DFT results

formula & symmetry & functional & shear modulus [GPa] & tensile modulus [GPa] & experimental value \\
\hline
monoclinic AsS₂ & P2₁ & r2SCAN+rVV10 & 12 & 30 & - \\
CuAg5Zn4Ga2 & Pmm2 & DFT-r2SCAN & 27 & 74 & - \\
cubic Al₃Pa & Pm3̄m & DFT-r2SCAN & 67 & 165 & - \\
monoclinic Sc₁₂Rb₂Ge₃S₁₂ & C2/m & DFT-r2SCAN & 38 & 94 & - \\
rhombohedral Mg₂Sr₂Sb₂Te & R3̄m & r2SCAN+rVV10 & 28 & 67 & - \\
Ti3Ru6AlSi2 & Immm & DFT-r2SCAN & 128 & 328 & - \\
ThGeO & Pmmm & DFT-r2SCAN & 41 & 111 & - \\
orthorhombic Pd₁₆Li₂₁H₂₁ & Pmmm & DFT-r2SCAN & 23 & 56 & - \\
tetragonal Ag₆SiO₈S & I4₁/amd & DFT-r2SCAN & 23 & 64 & - \\
hexagonal VCrN₂ & P6̄m2 & DFT-r2SCAN & 232 & 546 & - \\
triclinic UO₆S & P1̄ & r2SCAN+rVV10 & 20 & 47 & - \\
rock-salt YS & - & r2SCAN+rVV10 & 50 & 129 & shear modulus 48.9 GPa (from the elastic constants, on a single crystal), Young's modulus 125.5 GPa (single crystal, isotropic average of ultrasonic single-crystal elastic constants) \\
orthorhombic V₂CuO₆ & Pbcn & r2SCAN+U+rVV10 & 33 & 92 & - \\
KLiMnAs2O6 & P21 & r2SCAN+U & 16 & 42 & - \\
orthorhombic Al₄Au₅Ir₉Mn₈ & Cmmm & DFT-r2SCAN & 80 & 210 & - \\
Sr3IrO6 & R-3 & r2SCAN+rVV10 & 34 & 91 & - \\